First-principles data

Calculations on cubic SrB6 (space group Pm-3m, #221) with PET-MAD-S 1.6 (machine-learned potential) yield a volume of 10 Å³/atom.
Calculations on rhombohedral Hf2Zr2CN3 (space group R-3m, #166) with PET-MAD-S 1.6 (machine-learned potential) yield a volume of 12 Å³/atom.
Calculations on antiperovskite Sc3InN (space group Pm-3m, #221) (uniaxial strain ∥ [001]: +1%) with GGA-PBEsol yield a volume of 17 Å³/atom. As measured, unstrained Sc3InN (Pm-3m) has a volume of 17.60 Å³/atom (diffraction).
With PET-OMat-S (machine-learned potential), we obtain for monoclinic FePd4Pt4 (space group C2/m, #12) a volume of 15 Å³/atom.
Calculations on tetragonal CClAs (space group I4mm, #107) with rVV10 yield a volume of 32 Å³/atom.
With GGA-PBEsol, we obtain for infinite-layer LaNiO2 (uniaxial strain ∥ [001]: +0.8%) (remark: doubtful) a volume of 13 Å³/atom.
Calculations on monoclinic Ta6FeC3S6 (space group C2/m, #12) with MACE-MPA-0 (machine-learned potential) yield a volume of 15 Å³/atom.
Calculations on trigonal Ge3Cl2Br4 (space group P-3m1, #164) with DFT-LDA yield a volume of 26 Å³/atom.